- hexagonal S1 Se1 W1 in P-6m2: GFN1-xTB (tight binding) electron effective mass 0.58 m₀
- YF3 in Fm-3m, on the lattice of BiF3: GGA-PBE electron effective mass 1.04 m₀
- tetragonal Fe2 Mn2 Ni5 Pt1 in P4mm, uniaxial [001] strain of -0.5%: GGA-PBE unit-cell edge length a 2.661 Å, unit-cell edge length c 17.22 Å, crystallographic density D_x 9.670 g/cm³, mean nearest-neighbour (NN) spacing 2.530 Å, distance from platinum to the closest atom in its first coordination shell 2.661 Å, maximum distance from Pt to its first-shell neighbors 2.665 Å
- tetragonal Hf1 O5 W1 in I4mm, at 2.5 GPa: GGA-PBE (V − V_0)/V_0 -1.939 %
- trigonal C6 Hf1 Si5 in P3m1: optB88-vdW (remark: doubtful: it includes the strain energy of another functional's geometry) ΔH_f -0.20 eV/atom
- half-Heusler TaFeSb, uniaxial [110] strain of +1.5%: GLLB-SC (remark: doubtful) electron effective mass 0.38 m₀
- rhombohedral Ge2 N4 Sn1 in R3m, biaxial ε_∥ = +2.4%, (0001) plane: LAK computed band-gap energy 1.04 eV
- WZrTe4 in Cm, at 3 GPa: r²SCAN+D3(BJ) average DOS within approximately ±0.2 eV of the Fermi level 0.395 states/eV per atom
- hexagonal Ga1 Nd3 Ni1 S7 in P6_3: GGA-PBE unit-cell edge length a 9.864 Å, unit-cell edge length c 6.241 Å; vs lab value: a = 9.809 Å (powder XRD)
- In3GaSe4 in Cm, +3.6% uniaxial strain along [010]: r²SCAN+D3(BJ)-ATM V/N 28.9 Å³ per atom
- cubic Co1 In1 in Pm-3m: GGA-PBEsol θ_D^el 322.8 K
- tetragonal Br2 Cs1 I1 Pb1 in P4/mmm: GGA-PBE (remark: doubtful: it includes the strain energy of another functional's geometry) ΔH_f -1.27 eV/atom